crystal	space group	case	observed	theory	remark	result
trigonal HfNSTi	P-3m1, #164	-	-	hybrid DFT (HSE06)	-	density of states within about 0.2 eV of the Fermi level 0.333 states/eV per atom
orthorhombic AgAl3Sc4	Pmmm, #47	-	-	DFT-PBEsol	-	energy of formation -0.42 eV per atom
orthorhombic Bi2OSe2	Cmc2_1, #36	-	-	r2SCAN+D3(BJ)-ATM	-	hole mass (harmonic mean over directions) 0.661 m_e
zircon scandium vanadate	-	-	highest zone-centre phonon = 914.2 cm⁻¹ (powder, Raman)	HISS	without LO-TO splitting	top optical phonon 996 cm⁻¹
hexagonal Cl3I3La2	P-6, #174	-	-	DFT (LDA)	-	mean electronic relative permittivity 5.116; long-wavelength refractive index (mean over directions) 2.262; birefringence (extraordinary less ordinary index) 0.056
orthorhombic calcium orthostannate (Ca2SnO4)	Imma, #74	-	Ca2SnO4 (Pbam): band gap = 5.05 eV	PBE0	-	computed smallest direct gap 4.931 eV
rhombohedral manganese metasilicate (MnSiO3)	R-3, #148	-	-	MACE-MPA-0 (machine-learned potential)	without LO-TO splitting	top optical phonon 738 cm⁻¹
zinc-blende cadmium selenide	-	+1.5% (111) biaxial strain	-	DFT (r2SCAN)	-	energy relative to the unstrained cell 3.078 meV/atom; mean in-plane stress, positive in tension 1.264 GPa
cubic BNbO4	F-43m, #216	-	-	AM05	-	lowest optical phonon at the zone centre (negative if imaginary) 50.56 cm⁻¹; mean electronic relative permittivity 2.818; long-wavelength refractive index (mean over directions) 1.679; birefringence (extraordinary less ordinary index) 0.000
monoclinic AlInSTe	Pm, #6	(001) biaxial strain, ε∥ = +1%, ε⊥ = 0	-	r2SCAN0	-	computed smallest direct gap 2.775 eV
orthorhombic AuBiCsRb	Ama2, #40	-	-	DFT-PBEsol	doubtful	hole mass (harmonic mean over directions) 1.380 m_e
orthorhombic MnSn4	Fmmm, #69	-	-	DFT-PBEsol	-	transverse speed of sound in a polycrystal 2.075 km/s; elastic Debye temperature 239.2 K
orthorhombic AsRhSe	Pca2_1, #29	-	-	PET-MAD-S 1.6 (machine-learned potential)	-	shear modulus (Hill average) 83.79 GPa; Young's modulus (Hill average) 208.3 GPa; Poisson's ratio (Hill average) 0.243; longitudinal speed of sound in a polycrystal 5.543 km/s; transverse speed of sound in a polycrystal 3.231 km/s; elastic Debye temperature 409.4 K
rhombohedral boron nitride	-	ε_[11-20] = -1%, uniaxial	unstrained BN (F-43m): volume = 5.91 Å³/atom (diffraction)	DFT (LDA)	-	volume 8.6 Å³ per atom
rhombohedral CdF6Pb	R-3, #148	-	-	PBEsol+D3	-	volume 14.7 Å³ per atom
tetragonal LaRuSi	P4/nmm, #129	-	-	PET-OMAD-S (machine-learned potential)	-	highest zone-centre vibration of the computed cell 342.8 cm⁻¹
YMnCoGe2	F222	-	-	DFT (r2SCAN)	-	density 6.841 g/cm³; mean distance to the nearest neighbour 2.575 Å; mean distance from Co to its 4 nearest neighbours 2.451 Å
tetragonal AlCu2Mg8Zn	P422, #89	-	-	r2SCAN+D3(BJ)	-	density of states within about 0.4 eV of the Fermi level 0.335 states/eV per atom
monoclinic HfSe2Te2Zr	Cm, #8	-1.5% (100) biaxial strain	-	r2SCAN+D3(BJ)	-	density of states within about 0.2 eV of the Fermi level 0.157 states/eV per atom; energy relative to the unstrained cell 4.283 meV/atom; mean in-plane stress, positive in tension -1.594 GPa
LaPdPt4	Cmmm	-	-	MVS	-	computed band gap 0.00 eV
Hf3TaAs	Pm-3m	-	-	DFT (r2SCAN)	without LO-TO splitting	top optical phonon 382 cm⁻¹
orthorhombic Si2TiW	Imm2, #44	-	-	rMS-RPBEl	-	volume 14.6 Å³ per atom
Ni4AgIn	Cmmm	-	-	DFT-PBEsol	-	density 9.870 g/cm³; mean distance to the nearest neighbour 2.490 Å; lattice constant a 3.889 Å; lattice constant b 10.21 Å; lattice constant c 3.878 Å; mean distance from the Ni site to its 12 nearest neighbours 2.608 Å
scheelite lutetium orthovanadate	-	-2.4% (110) biaxial strain	unstrained LuVO4 (I41/amd): band gap = 3.8 eV (single crystal)	hybrid DFT (HSE06)	-	computed smallest direct gap 4.032 eV